Simulation summary

Calculations on LuOs (Pm-3m) with r2SCAN yield a volume per atom of 18 Å^3/atom. With HSE06+D3, we obtain for C4H2S4 (P1) a volume per atom of 16 Å^3/atom. With r2SCAN, we obtain for Li4Pt2PbSi (P-4m2) a volume per atom of 15 Å^3/atom. With r2SCAN, we obtain for NaFeP (P4/nmm) a volume per atom of 17 Å^3/atom. With r2SCAN, we obtain for Pd3F8 (C2/m) a volume per atom of 14 Å^3/atom. With r2SCAN, we obtain for gamma-NaFeO2 a volume per atom of 14 Å^3/atom. Experiment gives NaFeO2 (Pna21) a volume of 13.60 Å³/atom (diffraction). Calculations on V2O5 (I213) (without spin polarization) with r2SCAN yield a volume per atom of 20 Å^3/atom. In experiments on V2O5 (Pmmn), the volume is 12.80 Å³/atom (292 K, diffraction). Calculations on Cs3Rb4K2As3 (P-3m1) with r2SCAN+rVV10 yield a volume per atom of 37 Å^3/atom. With r2SCAN, we obtain for Mn2CoCuSb2 (P4/nmm) a volume per atom of 17 Å^3/atom. Calculations on CsCd2Cl5 (P-3m1) with HSEsol yield a volume per atom of 28 Å^3/atom. With r2SCAN+rVV10, we obtain for Cs2PdO2 (C2/m) (without spin polarization) a volume per atom of 21 Å^3/atom. With r2SCAN+U, we obtain for GdTiSbO6 (P312) a volume per atom of 13 Å^3/atom. Calculations on Bi2WBr2 (I4/mmm) with PBE yield a volume per atom of 39 Å^3/atom. With r2SCAN+rVV10, we obtain for Ta3NiSe (P4/nmm) a volume per atom of 17 Å^3/atom. Calculations on TiSnSe3 (Pnma) with r2SCAN+rVV10 yield a volume per atom of 25 Å^3/atom. Calculations on MgCN2 (I-42d) with r2SCANh yield a volume per atom of 8 Å^3/atom. Calculations on AgNO2 (Imm2) with HSE06 yield a volume per atom of 16 Å^3/atom. Experiment gives AgNO2 (Imm2) a volume of 14.10 Å³/atom (diffraction). Calculations on Na13Ni7O20 (P-1) with r2SCAN+U yield a volume per atom of 10 Å^3/atom. With r2SCAN, we obtain for Ag2RuNbO6 (R-3) a volume per atom of 12 Å^3/atom. Calculations on LaIrBN (P4/nmm) with PBE yield a volume per atom of 14 Å^3/atom. With r2SCAN, we obtain for TlWF7 (R3) a volume per atom of 17 Å^3/atom. Calculations on AlOF (P31m) with r2SCAN+D4 yield a volume per atom of 9 Å^3/atom. With r2SCAN, we obtain for La6OsInGe (Immm) a volume per atom of 32 Å^3/atom. With PBE, we obtain for CoPt2Zn (I4/mmm) a volume per atom of 14 Å^3/atom.